r²SCAN+SOC predicts that an ultrathin sheet of GeSnSSe3 has a theoretical lowest direct band-gap energy E_dir of 0.577 eV.
DFT (r2SCAN) predicts that InGaMgO4 (indium gallium magnesium oxide) (R3m) has a theoretical lowest direct band-gap energy E_dir of 2.848 eV.
DFT (r2SCAN) predicts that MgHg2Te3 (magnesium mercury telluride) (I-4m2) (-2.4% uniaxial strain along [110]) has a theoretical lowest direct band-gap energy E_dir of 0.421 eV.
WC predicts that Sn2ScTaO6 (tin scandium tantalum oxide) (Fm-3m) has a theoretical lowest direct band-gap energy E_dir of 1.788 eV.
DFT (r2SCAN) gives 3R-tungsten disulphide (R3m) a theoretical lowest direct band-gap energy E_dir of 2.002 eV. In experiments on it, the smallest direct gap is 2.06 eV (3R, 77 K, A exciton transition energy, exciton binding not added).
GW (G0W0@PBE) gives Mo2Se3Te (P3m1) (+1% biaxial strain in the (0001) plane, other dimensions held) a theoretical lowest direct band-gap energy E_dir of 1.377 eV. When Mo2Se3Te (alloy, P63/mmc) is measured, the optical gap is 1.42 eV (1 layer, photoluminescence peak).
PBE0@PBE predicts that Al5C3N (P63/mmc) has a theoretical lowest direct band-gap energy E_dir of 3.822 eV.
DFT (PBE) predicts that FeTeSe (Pmn21) has a theoretical lowest direct band-gap energy E_dir of 0.578 eV.
PBE+D3(BJ) gives HfSnS4 (P-3m1) (-1% uniaxial strain along [11-20]) a theoretical lowest direct band-gap energy E_dir of 1.548 eV.
PBE+D3(BJ) gives TiSn2S5Se (P3m1) (+2.25% uniaxial strain along [0001], other dimensions held) (remark: doubtful: the gap is so narrow that the bands may be crossed or inverted) a theoretical lowest direct band-gap energy E_dir of 0.259 eV.
HSE03 predicts that BaCaHf2O6 (P4/mmm) has a theoretical lowest direct band-gap energy E_dir of 5.284 eV.
GW (G0W0@PBE) predicts that Al3GaP4 (aluminum gallium phosphide) (Cm) (+3.6% uniaxial strain along [010]) has a theoretical lowest direct band-gap energy E_dir of 2.240 eV.
DFT (PBE) gives AuSbSSe (R3m) (at 3 GPa) a theoretical lowest direct band-gap energy E_dir of 1.395 eV.
GW (G0W0@PBEsol) gives CdZn3S4 (cadmium zinc sulfide) (P3m1) a theoretical lowest direct band-gap energy E_dir of 2.614 eV. Experiment gives Cd0.25Zn0.75S (alloy, P63mc) a band gap of 3.2 eV (film, optical absorption).
HSE06@PBE gives GeSi11 (Cm) (+3.6% biaxial strain in the (001) plane, other dimensions held) a theoretical lowest direct band-gap energy E_dir of 1.413 eV.
GW (G0W0@PBE) predicts that InAlN2 (indium aluminum nitride) (P-6m2) has a theoretical lowest direct band-gap energy E_dir of 2.444 eV. In the lab, Al0.5In0.5N (alloy, wurtzite, P63mc) shows an optical gap of 2.56 eV (film, sputtered on sapphire, degenerate n-type 10^20-10^21 cm-3, Burstein-Moss shifted).
HSE06@PBE gives Ge2N2O (Cmc21) a theoretical lowest direct band-gap energy E_dir of 4.122 eV.
DFT (PBE) gives InGaAl2O6 (R3) (+1.2% biaxial strain in the (0001) plane) a theoretical lowest direct band-gap energy E_dir of 2.972 eV.
HSE06@PBE predicts that Sr2InTaO6 (C2/m) has a theoretical lowest direct band-gap energy E_dir of 5.636 eV. As measured, Sr2InTaO6 (P21/c) has a band gap of 3.84 eV (powder, diffuse reflectance).
DFT-LDA gives AlB7N8 (Cmm2) (-1.5% uniaxial strain along [100]) a theoretical lowest direct band-gap energy E_dir of 3.868 eV.
GW (G0W0@PBE) predicts that hexagonal boron nitride (+2.4% uniaxial strain along [11-20]) has a theoretical lowest direct band-gap energy E_dir of 5.002 eV. In experiments on BN (hexagonal (h-BN), P63/mmc), the smallest direct gap is 6.45 eV (film, doped, 300 K, photocurrent excitation spectroscopy).
DFT (PBEsol) predicts that B4 magnesium sulphide (started as wurtzite) has a theoretical lowest direct band-gap energy E_dir of 3.306 eV.
HSE06@PBE gives SnGe3O8 (Cmmm) (+2.4% uniaxial strain along [010], other dimensions held) a theoretical lowest direct band-gap energy E_dir of 2.770 eV.
DFT-LDA gives Al3As2Sb (Imm2) (+1.6% uniaxial strain along [100]) a theoretical lowest direct band-gap energy E_dir of 1.189 eV.
DFT (PBEsol) gives Mo2SSe2Te (P3m1) a theoretical lowest direct band-gap energy E_dir of 0.844 eV.
hybrid DFT (HSE06) gives MoSSe (P-6m2) (+4.5% shear strain between [1-100] and [0001]) a theoretical lowest direct band-gap energy E_dir of 1.215 eV.
PBE+D3 gives tetragonal lanthanum oxyfluoride (-2.4% uniaxial strain along [110]) a theoretical lowest direct band-gap energy E_dir of 4.646 eV.
HSE06@PBE predicts that Li4PbSe2I2 (P4/mmm) (+1.2% uniaxial strain along [100]) has a theoretical lowest direct band-gap energy E_dir of 1.411 eV.
PBE0 gives BaCd2P2 (barium cadmium phosphide) (P-3m1) a theoretical lowest direct band-gap energy E_dir of 1.908 eV. Experimentally, it has a band gap of 1.46 eV (powder, photoluminescence).
r²SCAN+D3(BJ) predicts that Ga2PAs (P3m1) has a theoretical lowest direct band-gap energy E_dir of 1.300 eV. Experiment gives GaP0.5As0.5 (alloy, F-43m) a smallest direct gap of 2.04 eV (polycrystal, 1e+17 carriers per cm³, 300 K, electroreflectance).
mBJ predicts that Cd3ZnS4 (P3m1) (+2.4% biaxial strain in the (0001) plane) has a theoretical lowest direct band-gap energy E_dir of 2.959 eV.
r²SCAN+D3(BJ) gives Sb4Se3Te3 (Pmn21) (-1% biaxial strain in the (010) plane) a theoretical lowest direct band-gap energy E_dir of 0.566 eV.